DFT results

tetragonal calcium manganese oxide by r²SCAN -> computed energy band gap 1.19 eV [observed: CaMnO3 (Pnma): optical gap = 1.55 eV (at room temperature, from the onset of optical conductivity)]
Cu1 O5 Ti2 in Cc by r2SCAN+U -> computed energy band gap 0.81 eV
Na2EuTa2O7 in I4/mmm by r²SCAN -> computed energy band gap 0.00 eV
CrAs in P63/mmc by r²SCAN -> computed energy band gap 0.00 eV [observed: CrAs (Pnma): band gap = 0 eV (a metal, no gap)]
Cu1 Hf1 O1 P1 in P4/nmm by HSE -> computed energy band gap 0.72 eV
Mg3Zn3N4 in Pa-3 by HSE -> computed energy band gap 1.97 eV
Br4 Cu1 Li1 in P-1 by HSE -> computed energy band gap 0.08 eV
ZnAl2Te4 in I-4 by G0W0 with spin-orbit coupling -> computed energy band gap 2.67 eV
Ba2 O6 Sb1 Tl1 in R-3 by HSE -> computed energy band gap 1.52 eV
Pb1 Sn1 Te2 in Pmc21 by HSE -> computed energy band gap 0.62 eV
Na2PbHfSi2O8 in P-3m1 by HSE -> computed energy band gap 5.38 eV
Au1 H2 Na1 in R-3m by HSE -> computed energy band gap 2.62 eV
Cr3 Ge1 N1 in Pmc21 by r²SCAN -> computed energy band gap 0.00 eV
chromium gallium carbide in P63/mmc by r²SCAN -> computed energy band gap 0.00 eV [observed: band gap = 0 eV (Cr2AlC type, a metal, no gap)]
Li1 O3 Ru1 in R3c by HSE -> computed energy band gap 1.51 eV
B2 H1 Nb2 Ni1 in P4/mbm by r²SCAN -> computed energy band gap 0.00 eV